r2SCAN meta-GGA run on La₈RuIrPt₂ (space group P2/m, #10) finished: a = 6.768 angstrom, lattice parameter b = 8.649 angstrom, c lattice constant = 6.928 angstrom
r2SCAN+rVV10 run on HfZrPtSe₆ (space group Cm, #8), Cr-for-Pt substitution (Cr(Pt)), with 16.7% chromium finished: a = 14.13 angstrom, lattice parameter b = 3.736 angstrom, c lattice constant = 8.609 angstrom, average distance from the dopant site to its 6 nearest neighbors = 2.559 angstrom, ΔV_atom/V_atom = -0.147 %
r2SCAN meta-GGA run on Ni₂AuSn₄ (space group R3̄m, #166) finished: a = 4.239 angstrom, c lattice constant = 26.59 angstrom [lab value: a = 4.226 Å (diffraction)]
r2SCAN+D3(BJ) run on ordered ZrBr₁.₅Cl₁.₅ (space group P6̄2m, #189), S-for-Br substitution (S(Br)), 1 in every 9 substituted finished: a = 6.588 angstrom, c lattice constant = 6.137 angstrom, average distance from the dopant site to its 2 nearest neighbors = 2.433 angstrom, ΔV_atom/V_atom = -1.057 %
r2SCAN meta-GGA run on pyrite-type PbO2 (space group Pa-3), Ge substituting for Pb, 6.25% Ge finished: a = 5.322 angstrom, average distance from the dopant site to its 6 nearest neighbors = 1.942 angstrom, ΔV_atom/V_atom = -2.479 %
r2SCAN meta-GGA run on CaAuBi (space group Cmc2₁, #36), Mg-for-Au substitution (Mg(Au)), 1 in every 8 substituted (remark: doubtful: the cells may differ in a second way, such as a distortion that only some of them made, so their differences needn't come from the stated change) finished: a = 4.783 angstrom, lattice parameter b = 8.351 angstrom, c lattice constant = 8.158 angstrom, ΔV_atom/V_atom = 3.662 %
r2SCAN meta-GGA run on Rh2CuSi (space group Fm-3m), Mn substituting for Cu, 1 in 8 finished: a = 5.852 angstrom, average distance from the dopant site to its 8 nearest neighbors = 2.543 angstrom, ΔV_atom/V_atom = 0.664 %
r2SCAN meta-GGA run on CaYPd₄In₂ (space group P6̄m2, #187), W-for-Ca substitution (W(Ca)), 1 in every 4 substituted finished: a = 4.563 angstrom, c lattice constant = 8.801 angstrom, average distance from the dopant site to its 8 nearest neighbors = 2.833 angstrom, ΔV_atom/V_atom = -2.982 %